orthorhombic ordered Mg<sub>0.25</sub>Zn<sub>0.75</sub>O (space group Amm2, orthorhombic) by GW (G0W0@PBE) -> calculated band gap 2.80 eV [experiment: Mg0.25Zn0.75O (alloy, P63mc): band gap = 3.83 eV (film, optical absorption)]
cubic barium metatitanate by HSE06 hybrid DFT -> calculated band gap 3.13 eV [experiment: band gap = 3.41 eV (thermal gap from high-temperature equilibrium conductivity (above 600 C), conductivity minimum vs PO2)]
Hf2ZrTiN4 (space group P2/m), -2% biaxial strain in the (001) plane by optB88-vdW -> calculated band gap 0.00 eV
wurtzite carborundum, started as wurtzite by HSE06@PBE -> calculated band gap 3.22 eV [experiment: band gap = 3.2 eV (2H)]
Sn5MgO6 (space group P4mm), +1.5% biaxial strain in the (001) plane by HSE06@PBE -> calculated band gap 1.17 eV
orthorhombic MnRb<sub>2</sub>Se<sub>2</sub> (space group Ibam, orthorhombic) by rVV10 -> calculated band gap 0.93 eV
monoclinic ordered Mg<sub>0.75</sub>Zn<sub>0.25</sub>O (space group C2/m, monoclinic) by WC -> calculated band gap 3.22 eV
Pb2TiSnO6 (space group Amm2) by PBEsol+U -> calculated band gap 2.03 eV
orthorhombic MnNa<sub>2</sub>Cl<sub>4</sub> (space group Pbam, orthorhombic) by GGA-PBE -> calculated band gap 2.07 eV
orthorhombic Si<sub>2</sub>CN<sub>4</sub> (space group Aea2, orthorhombic), +2% biaxial strain in the (001) plane by HSE06@PBE -> calculated band gap 5.74 eV
rhombohedral PbHgSTe (space group R3m, rhombohedral) by HSE03 -> calculated band gap 0.46 eV
trigonal titanium(IV) oxide (space group P3<sub>2</sub>21, trigonal), -1.6% uniaxial strain along [1-100] by HSE06 hybrid DFT -> calculated band gap 5.05 eV [experiment: unstrained TiO2 (phase not stated): band gap = 3.05 eV (at T above 800 K)]